DFT results

MEAM (force field) predicts that MnNi2Co (No. 139) has an elastic constant C44 of 92.43 GPa and a Poisson's ratio (Hill average) of 0.322.
DFT-PBEsol gives rock salt yttrium monosulfide an elastic constant C44 of 25.01 GPa, a Poisson's ratio (Hill average) of 0.294, a longitudinal speed of sound in a polycrystal of 5.871 km/s, a transverse speed of sound in a polycrystal of 3.171 km/s and an elastic Debye temperature of 386.1 K. As measured, it has a C44 of 30 GPa, a Poisson's ratio of 0.284 (NaCl type, polycrystal), a longitudinal speed of sound of 5.794 km/s (single crystal, isotropic average of ultrasonic single-crystal elastic constants), a transverse speed of sound of 3181 m/s (NaCl type, polycrystal) and a Debye temperature of 370 K (from elastic constants, calculated from measured sound velocities, sound velocity).
PET-OMat-S (machine-learned potential) gives ZrFeZn5 (No. 123) an elastic constant C44 of 53.11 GPa, a Poisson's ratio (Hill average) of 0.323, a longitudinal speed of sound in a polycrystal of 4.456 km/s, a transverse speed of sound in a polycrystal of 2.281 km/s and an elastic Debye temperature of 299.2 K.
MACE-MPA-0 (machine-learned potential) predicts that HfNb3C3Si (No. 160) has an elastic constant C44 of 110.6 GPa, a Poisson's ratio (Hill average) of 0.295, a longitudinal speed of sound in a polycrystal of 6.774 km/s, a transverse speed of sound in a polycrystal of 3.650 km/s and an elastic Debye temperature of 515.0 K.